Computed values

Q: What does DFT (PBEsol) give for the (11-20) surface of Cd2HgSeTe2 (P3m1) (9.0 Å film)?
A: The surface energy is 0.23 J/m².

Task: estimate the DFT (PBE) result for neutral V_N (site 3 of 3) in Hf5N5O2 (No. 12) (supercell size: 36 atoms).
Answer: mean outward shift of the defect site's first shell of neighbours 0.072 Å and largest shift of a host atom 0.170 Å

Q: What does SevenNet-l3i5+D3(BJ) (machine-learned potential) give for GeO4Si (No. 31)?
A: The volume is 8.7 Å³ per atom.

Task: estimate the r2SCAN meta-GGA result for Al2Mo (No. 65).
Answer: density of states within about 0.4 eV of the Fermi level 0.607 states/eV per atom

Task: estimate the DFT (PBE) result for IrTe2 (No. 12).
Answer: density of states within about 0.2 eV of the Fermi level 0.195 states/eV per atom

Task: estimate the PET-MAD-S 1.6 (machine-learned potential) result for the (10-10) surface of HfZr2N3 (P-3m1) (5.5 Å film).
Answer: surface energy 2.58 J/m²

Q: What does DFT (PBEsol) give for Ga4Ni3 (No. 12)?
A: The volume is 14.1 Å³ per atom.
Experiment gives Ga4Ni3 (Ia-3d) a volume of 13.27 Å³/atom (diffraction).

Q: What does DFT (PBEsol) give for a (001) film of Pt2GeSi (about 11 Å thick (on the ordered crystal's own axes), with Sn for the outermost Si)?
A: The mean distance to the nearest neighbour is 2.464 Å, the height between the outermost atoms is 9.999 Å and the distance from a replaced site to the nearest atom of the rest of the film is 2.729 Å.

Task: estimate the r2SCAN meta-GGA result for the (1 0 0) surface plane of ScSn2V (No. 31) (thickness t = 6.4 Å).
Answer: work function 3.76 eV

Q: What does DFT (PBEsol) give for GeSe2 (P3121)?
A: The formation energy is -0.14 eV per atom.
Measurements on GeSe2 (phase not stated) find a formation enthalpy of -93.2 kJ/mol (single crystal, 298.15 K, mean of two discrepant calorimetric methods, uncertainty 12 kJ/mol, fluorine combustion).

Q: What does RPBE give for a neutral Co vacancy in CoNiSi4 (P4/mmm) (under -2% of biaxial strain in the (001) plane, 24-atom cell)?
A: The density of states within about 0.4 eV of the Fermi level is 0.227 states/eV per atom.

Task: estimate the DFT (PBEsol) result for the (1 1 0) surface plane of BeCoFeSi (No. 216) (thickness t = 9.4 Å) (remark: doubtful).
Answer: mean distance to the nearest neighbour 2.280 Å, distance between the film's outermost nuclei 7.573 Å and shortest distance between two atoms 2.265 Å

Task: estimate the HSE06 hybrid DFT result for the (11-20) surface plane of HgN2Ti (No. 156) (thickness t = 5.1 Å).
Answer: electron affinity 2.86 eV

Q: What does DFT (PBEsol) give for Cd3Nb2P2Sb2 (No. 35)?
A: The density of states within about 0.4 eV of the Fermi level is 0.603 states/eV per atom.

Q: What does DFT (PBE) give for CoNiCu4 (R-3m)?
A: The density of states within about 0.4 eV of the Fermi level is 1.049 states/eV per atom, the spin polarisation near the Fermi level is -43.88 % and the largest spin moment on one atom is 1.621 μB.

Q: What does vdW-DF give for neutral V_S (site 1 of 4) in NbS4W (No. 160) (24-atom supercell, elemental reference states) (remark: doubtful: it includes the strain energy of another functional's geometry)?
A: The formation energy is 3.04 eV.

Task: estimate the DFT (PBEsol) result for Sb_Si in hexagonal diamond Si (No. 194) (biaxial ε_∥ = -1.5% on (0001), doping level 1/36).
Answer: lattice constant a 3.769 Å, lattice constant c 6.387 Å, mean distance from the doped site to its 4 nearest neighbours 2.545 Å and change in volume per atom 0.365 %

Task: estimate the DFT (PBE) result for anti-ThCr2Si2-type BiLa2O2.
Answer: formation energy -2.67 eV per atom

Task: estimate the DFT (PBEsol) result for the (1 1 0) surface plane of zincblende AlAs (No. 216) (thickness t = 6.1 Å).
Answer: ionization potential 5.42 eV
Experimentally, AlAs (F-43m) has an ionisation energy of 6 eV.

Task: estimate the DFT (PBEsol) result for HfTaSi (Ima2).
Answer: density of states within about 0.2 eV of the Fermi level 0.529 states/eV per atom

Task: estimate the r2SCAN meta-GGA result for the (0 0 1) surface plane of CaI2 (No. 58) (thickness t = 9.1 Å).
Answer: electron affinity 2.15 eV

Q: What does DFT (PBE) give for the (1 0 0) surface plane of AlO4V (No. 119) (thickness t = 7.4 Å)?
A: The theoretical band gap is 1.32 eV.

Task: estimate the PET-MAD-S 1.6 (machine-learned potential) result for neutral Cu_Al (15-fold site) in Al3Cu2In (No. 42) (36-atom supercell, elemental reference states).
Answer: formation energy 0.15 eV

Task: estimate the DFT-LDA result for Al_Si (site 1 of 2) in O8Si3Sn (No. 12) (1 in every 9 substituted).
Answer: lattice constant a 8.543 Å, lattice constant b 5.684 Å, lattice constant c 4.337 Å, mean distance from the doped site to its 6 nearest neighbours 1.890 Å and change in volume per atom 1.165 %

Q: What does DFT (PBE) give for the (110) surface of TiTaC (Imma) (4.3 Å film)?
A: The density of states within about 0.2 eV of the Fermi level is 0.616 states/eV per atom.

Q: What does DFT (PBE) give for the (1 0 0) surface plane of AlN5Sc4 (No. 12) (thickness t = 18.2 Å)?
A: The work function is 3.21 eV.

Task: estimate the DFT (PBE) result for neutral V_Hf in delta-HfN (supercell of 32 atoms, under nitrogen-rich conditions) (remark: doubtful).
Answer: formation energy -1.60 eV

Q: What does DFT (PBE) give for In_Ga in CuAu-ordered AsGa2Sb (1 in every 16 substituted)?
A: The lattice constant a is 4.249 Å, the lattice constant c is 6.020 Å, the mean distance from the doped site to its 4 nearest neighbours is 2.735 Å and the change in volume per atom is 1.344 %.

Q: What does DFT-LDA give for the (1 0 0) surface plane of F4GaK (No. 119) (thickness t = 14.9 Å) (remark: doubtful: it includes the strain energy of another functional's geometry)?
A: The surface energy is 0.12 J/m².

Task: estimate the rigid-ion Morse (force field) result for normal spinel Al2MgO4.
Answer: volume 9.4 Å³ per atom
Experimentally, Al2MgO4 (Fd-3m) has a volume of 9.45 Å³/atom (diffraction).

Task: estimate the DFT (PBEsol) result for the (010) surface of CoNiB2 (Amm2) (5.8 Å film).
Answer: density of states within about 0.2 eV of the Fermi level 0.662 states/eV per atom

Task: estimate the DFT (PBEsol) result for Pb5Sb (No. 155).
Answer: density of states within about 0.4 eV of the Fermi level 0.549 states/eV per atom